First-principles data

## AlBNP in #156, +2.4% biaxial strain in the (0001) plane
DFT (PBEsol) results
energy difference ΔE with respect to the unstrained lattice: 16.71 meV per atom
mean in-plane stress (negative in compression): 9.441 GPa

## C$_2$WZr in #187
DFT (PBEsol) results
incompressibility: 309 GPa

## stishovite (silicon dioxide) in #136, at 16 GPa
GW (G0W0@PBE) results
theoretical minimum direct energy gap: 8.854 eV
expt.: SiO2 (P42/mnm) at ambient pressure: optical gap 8.75 eV (single crystal, 290 K, optical absorption threshold)

## hcp strontium
DFT (PBEsol) results
incompressibility: 12 GPa
expt.: Sr (Fm-3m): bulk modulus 11.8 GPa (isothermal)

## delafossite copper indium oxide
DFT (PBEsol) results
incompressibility: 134 GPa

## AlB$_2$N$_2$P in #156, -1.5% biaxial strain in the (0001) plane
DFT (r2SCAN) results
remark: doubtful: the k-mesh, or the interpolation on it, may be too coarse
distance from nitrogen to the closest atom in its first coordination shell: 1.526 Å
maximum distance from N to its first-shell neighbors: 1.569 Å

## KLiSe in P4/nmm, +0.75% biaxial strain in the (110) plane
DFT (PBEsol) results
energy difference ΔE with respect to the unstrained lattice: 0.270 meV per atom
mean in-plane stress (negative in compression): 0.423 GPa

## CABB double perovskite, at 6 GPa
vdW-DF2 results
V/N: 33.3 Å^3/atom

## CHf$_2$N in #166
DFT (PBEsol) results
formation energy from the elements: -1.50 eV per atom

## gallium(III) nitride (GaN), -1% uniaxial strain along [0001]
DFT (PBEsol) results
G$_{VRH}$: 106.7 GPa
modulus of elasticity (Hill average): 270.9 GPa
stiffness matrix element C11: 347.8 GPa
stiffness matrix element C12: 133.1 GPa
stiffness matrix element C13: 102.4 GPa
expt.: unstrained GaN (P63mc): shear modulus 123 GPa (isotropic average of measured elastic constants), Young's modulus 294 GPa, C12 145 GPa (298 K); unstrained GaN (wurtzite, P63mc): C11 390 GPa, C13 106 GPa (single crystal, bulk)

## AgInSn in #160
DFT (PBE) results
theoretical E$_{gap}$: 0.00 eV

## ordered Mg$_{0.5}$Zn$_{0.5}$Te in #160
LAK results
formation energy from the elements: -0.78 eV per atom

## copper (Cu), +0.8% biaxial strain in the (001) plane
MACE-MPA-0 (machine-learned potential) results
energy difference ΔE with respect to the unstrained lattice: 0.437 meV per atom
mean in-plane stress (negative in compression): 0.701 GPa

## B2 GaRh in #221
DFT (PBEsol) results
incompressibility: 212 GPa

## A-type lanthanum(III) oxide, at 8 GPa
DFT (PBEsol) results
incompressibility: 155 GPa
expt.: La2O3 (P-3m1): bulk modulus 113 GPa (powder, high-pressure equation of state)

## BaCu2S2 in I4/mmm, -3% biaxial strain in the (001) plane
DFT (PBEsol) results
remark: doubtful
out-of-plane strain ε$_⊥$ for the (001) orientation: 2.870 %

## hexagonal diamond elemental silicon
GFN1-xTB (tight binding) results
V/N: 22.0 Å^3/atom
expt.: Si (Fd-3m): volume 20.02 Å³/atom (298 K, diffraction)

## zinc-blende cadmium(II) sulfide, at 2 GPa
DFT (PBEsol) results
electron effective mass m*: 0.12 m₀
expt.: CdS (P63mc) at ambient pressure: electron mass 0.2 m_e (at Γ)

## AlCNb in #160
AM05 results
D(E) averaged from about 0.2 eV below to about 0.2 eV above E$_F$: 0.203 states/eV per atom
average band velocity magnitude at E$_F$: 5.623 10⁵ m/s

## rock-salt scandium monoselenide in #225
r²SCAN+rVV10 results
V/N: 20.3 Å^3/atom
expt.: volume 20.09 Å³/atom (diffraction)

## 2H-tin(IV) sulfide, at 6 GPa
HSE06@PBE results
theoretical E$_{gap}$: 1.52 eV
expt.: SnS2 (hexagonal, P-3m1) at ambient pressure: band gap 2.3 eV

## ordered Sn$_{0.75}$Ge$_{0.25}$O$_2$ in #71
DFT (PBE) results
V/N: 11.8 Å^3/atom

## BiCuMg in #216, on the lattice of MgCuSn
DFT (PBEsol) results
average distance from each atom to its closest neighbor: 2.666 Å
average Bi-site bond length (4 nearest neighbors): 2.666 Å

## TiSiC2 in R3m
DFT (PBEsol) results
min. optical phonon freq. at Γ (imag. as negative): 164.4 cm-1
mean high-frequency relative permittivity: 13.29
static refractive index n(0) averaged over directions: 3.645

## zinc(II) oxide (ZnO) in #216, +1% biaxial strain in the (001) plane
GW (G0W0@PBE) results
theoretical E$_{gap}$: 1.76 eV
expt.: unstrained ZnO (zinc blende, F-43m): band gap 3.27 eV

## Pb$_2$Se$_2$SnTe in #139
SCAN results
theoretical E$_{gap}$: 0.00 eV

## InTi$_2$ in #139, on the lattice of Ti2Cd
DFT (r2SCAN) results
D(E) averaged from about 0.2 eV below to about 0.2 eV above E$_F$: 1.090 states/eV per atom
average band velocity magnitude at E$_F$: 2.898 10⁵ m/s
direction-averaged Drude plasma frequency: 4.426 eV
intraband plasma energy for polarisation parallel to the basal plane: 4.761 eV
unscreened plasma frequency along c: 3.665 eV
directionally averaged resistivity–mean free path product: 9.117 10⁻¹⁶ Ω m²

## zinc-blende ZnS, at 6 GPa
AM05 results
V/N: 18.0 Å^3/atom
expt.: ZnS (F-43m) at ambient pressure: volume 19.84 Å³/atom (diffraction)

## InLu$_2$N$_3$ in #164
PET-MAD-S 1.6 (machine-learned potential) results
V/N: 12.9 Å^3/atom

## AuGa$_2$ in #225, -1.5% uniaxial strain along [001]
DFT (PBEsol) results
D(E) averaged from about 0.2 eV below to about 0.2 eV above E$_F$: 0.307 states/eV per atom
average band velocity magnitude at E$_F$: 11.13 10⁵ m/s
direction-averaged Drude plasma frequency: 7.653 eV
intraband plasma energy for polarisation parallel to the basal plane: 7.712 eV
unscreened plasma frequency along c: 7.532 eV
directionally averaged resistivity–mean free path product: 10.25 10⁻¹⁶ Ω m²

## AlBaGeH in #156
DFT (PBEsol) results
G$_{VRH}$: 40.11 GPa
modulus of elasticity (Hill average): 95.27 GPa
stiffness matrix element C11: 129.9 GPa
stiffness matrix element C12: 29.82 GPa
stiffness matrix element C13: 25.80 GPa
stiffness matrix element C33: 62.79 GPa

## α-titanium in #194, at 12 GPa
DFT (PBE) results
product of resistivity and electron mean free path along the c direction: 8.930 10⁻¹⁶ Ω m²